Calculated properties

- Zr2MoN (C2/m): HSE06 atomic volume 16.6 A^3/atom
- BiInRb2Cl6 (R3): CAM-B3LYP atomic volume 37.1 A^3/atom
- BeCd2ZnSe4 (R3m): PBEsol atomic volume 23.7 A^3/atom
- GaSrN (P4/nmm), -3% strain applied along the [100] axis: r2SCAN atomic volume 18.4 A^3/atom
- Pt: r2SCAN atomic volume 15.3 A^3/atom [measured: volume 15.08 Å³/atom (diffraction)]
- A15 AuTa3, (001)-plane biaxial strain: +1%: r2SCAN atomic volume 17.9 A^3/atom [measured: unstrained AuTa3 (Pm-3n): volume 17.78 Å³/atom (diffraction)]
- TiCu2Sn (P4/mmm): rev-vdW-DF2 atomic volume 15.9 A^3/atom
- Hf3N4 (C2/m): PBEsol atomic volume 12.8 A^3/atom [measured: Hf3N4 (I-43d): volume 10.75 Å³/atom (diffraction)]
- Al4Pt2Ru (R-3m): HSE06 atomic volume 15.0 A^3/atom
- AlSbO4 (Cmcm): r2SCAN atomic volume 11.5 A^3/atom
- ScZrY2P2 (Immm), (001)-plane biaxial strain: -0.8%: WC atomic volume 20.0 A^3/atom
- YCsSeTe (R3m): optB88-vdW atomic volume 35.6 A^3/atom
- WPd3 (I4/mmm), at 5 GPa: EAM (force field) atomic volume 15.3 A^3/atom
- Co4Ru3Ni (C222): PBEsol atomic volume 11.4 A^3/atom
- Ru4NbHfTi2 (P4/mmm): r2SCAN atomic volume 15.4 A^3/atom
- ZnCa3O4 (Cmmm), -0.8% strain applied along the [001] axis: rigid-ion Morse (force field) atomic volume 12.5 A^3/atom
- half-Heusler PtScSb: WC atomic volume 21.0 A^3/atom
- AlBN2 (Pmn2_1): vdW-DF3-opt1 atomic volume 8.1 A^3/atom
- Pb3S2Se (Immm): OFR2 atomic volume 26.7 A^3/atom
- CaGeO3 perovskite (Pnma): r2SCAN atomic volume 10.4 A^3/atom [measured: volume 10.32 Å³/atom (diffraction)]
- Cd4Hg2SeTe5 (P3m1): PET-MAD-S 1.6 (machine-learned potential) atomic volume 34.3 A^3/atom
- Cu3RhHf2 (P4mm), at a pressure of 16 GPa: PET-OMat-S (machine-learned potential) atomic volume 14.1 A^3/atom
- Ge3C (P3m1): r2SCAN atomic volume 17.1 A^3/atom
- Mo3Co (Immm): SevenNet-l3i5 (machine-learned potential) atomic volume 14.7 A^3/atom
- Mg3HgTeSe3 (R3m): LAK atomic volume 29.5 A^3/atom
- AsSeCl (P3m1), at a pressure of 3 GPa: HSE06+D3 atomic volume 22.0 A^3/atom
- Ga5As4Sb (I-4m2): PET-OMat-S (machine-learned potential) atomic volume 25.0 A^3/atom
- rock-salt TiN (Fm-3m), +2.4% biaxial strain in the (111) plane: r2SCAN-L atomic volume 9.8 A^3/atom [measured: unstrained TiN (Fm-3m): volume 9.49 Å³/atom (diffraction)]
- GaCsF4 (P4/mmm): r2SCAN+D4 atomic volume 16.1 A^3/atom
- YRh2PtB (P4/mmm): SCAN atomic volume 14.7 A^3/atom
- TiPt2Ge3 (Pm): HSE06 atomic volume 16.8 A^3/atom
- LiNi (Pm-3m): PBEsol atomic volume 10.6 A^3/atom